Simulation summary

At the DFT-r2SCAN level, NiSi3P4 (I-42m, #121) shows an atomic volume of 17.3 Å^3/atom. Experiment gives it a volume of 17.22 Å³/atom (diffraction).
According to DFT-r2SCAN, Y3CCl3 (I4_132, #214) has an atomic volume of 21.5 Å^3/atom.
At the r²SCAN+D4 level, NbS2 (R-3m) shows an atomic volume of 20.2 Å^3/atom.
At the DFT-r2SCAN level, CoNi4Pd4 (I4/mmm, #139) shows an atomic volume of 12.8 Å^3/atom.
At the vdW-DF3-opt2 level, monoclinic TaS3 (P21/m) shows an atomic volume of 18.7 Å^3/atom. Experimentally, it has a volume of 18.56 Å³/atom (diffraction).
At the DFT-r2SCAN level, AcTaO4 (P2_1/c, #14) shows an atomic volume of 15.6 Å^3/atom.
At the DFT-r2SCAN level, LuZnF5 (C2/c, #15) shows an atomic volume of 14.1 Å^3/atom.
At the DFT-r2SCAN level, La3YGa4O12 (R3c, #161) shows an atomic volume of 11.6 Å^3/atom.
According to DFT-r2SCAN, NaY3Se4 (R-3m, #166) has an atomic volume of 24.7 Å^3/atom.
At the DFT-r2SCAN level, Pa2Se (P4/nmm, #129) shows an atomic volume of 24.8 Å^3/atom.
According to DFT-r2SCAN, double perovskite Ca2ScNbO6 has an atomic volume of 12.2 Å^3/atom.
According to DFT-r2SCAN, WIrB4 (P-6m2, #187) has an atomic volume of 9.4 Å^3/atom.
At the DFT-HSE06 level, ZnSnO2 (P2_1/c, #14) shows an atomic volume of 16.9 Å^3/atom.
According to DFT-r2SCAN, YCu3Sc2S6 (Pnma) has an atomic volume of 19.0 Å^3/atom.
According to DFT-r2SCAN, KF (potassium fluoride) (P6_3/mmc, #194) has an atomic volume of 18.8 Å^3/atom. In experiments on KF (Fm-3m), the volume is 19.11 Å³/atom (diffraction).
According to r²SCAN+rVV10, Pb3MgS4 (Pm-3m, #221) has an atomic volume of 24.5 Å^3/atom.